Simulation summary

crystal, symmetry, theory, remark, E_f [eV per atom], observed
K2AlH5, P4/mmm, DFT-HSE06, -, -0.3, -
ordered Ba2LaAl0.5In0.5O, I4/mmm, vdW-DF-C09, -, -1.4, -
ordered GaAlTe0.5S1.5Se, P1, DFT-HSE06, -, -0.8, -
PdNi2Ga, P4/mmm, rMS-RPBEl, -, -0.4, -
Sc3Al2AgSe8, R3m, MACE-MPA-0 (machine-learned potential), -, -1.2, -
SrAg2Te2, P-3m1, WC, -, -0.7, -
Ti2InN, R-3m, DFT-PBEsol, -, -1.2, -
Ru2Ni3Ag, P4/mmm, PET-OMat-S (machine-learned potential), -, 0.2, -
InAlTe2, I4/mcm, DFT-r2SCAN, -, -0.5, -
Cs2PdH6, Fm-3m, DFT (LDA), -, -0.4, -
CaCd5As4, P-3m1, DFT-HSE06, doubtful: it includes the strain energy of another functional's geometry, -0.4, -
Rb2GeCl5Br, I4mm, DFT-HSE06, -, -1.4, -
Ti4PdAg, Cmmm, OFR2, -, -0.2, -
BaScAgTe2Se, Cmcm, vdW-DF-cx, doubtful: it includes the strain energy of another functional's geometry, -1.3, -
Cd4ZnSe5, I-4m2, PET-OMat-S+D3(BJ) (machine-learned potential), -, -0.6, -
Ti6As, P-31m, MS0, -, -0.1, -
NbZrN, P4/nmm, r2SCAN+SOC, -, -0.9, -
AgHg2AlO4, I-42m, DFT (LDA), -, -1.5, -
CsAlSeS, Ama2, DFT-PBEsol, -, -1.3, -
ZrTaGe2Si2, C2/m, DFT-HSE06, doubtful: it includes the strain energy of another functional's geometry, -0.3, -
Ag2CaO4, I41/a, r2SCAN+D3(BJ)-ATM, doubtful: it includes the strain energy of another functional's geometry, -1.1, -
YZrP2, P4/mmm, DFT-PBEsol, -, -1.5, -
NaRhTe2, R-3m, DFT (LDA), doubtful: it includes the strain energy of another functional's geometry, -0.5, -
Hg4SnS4Te, R3m, DFT-r2SCAN, -, -0.1, -
Ca4Au4As3P, Fmm2, DFT-r2SCAN, -, -1.0, -
ScPdCuGe2, I-4m2, DFT (LDA), -, -0.6, -
ordered In0.75Al0.25As0.75P0.25, R3m, DFT-PBEsol, -, -0.3, -
In2At3, I41/amd, DFT-HSE06, -, -0.6, -
Ti5TaIr2, P-4m2, DFT (LDA), doubtful: it includes the strain energy of another functional's geometry, -0.6, -
HfPt, P21/m, MACE-MPA-0 (machine-learned potential), -, -1.1, HfPt (Cmcm): formation enthalpy = -226 kJ/mol (experimental value quoted from Gachon et al.)
CuNiSn4, R-3m, AM05, -, -0.1, -
HgBe3Se3Te, P3m1, DFT-PBEsol, -, -0.4, -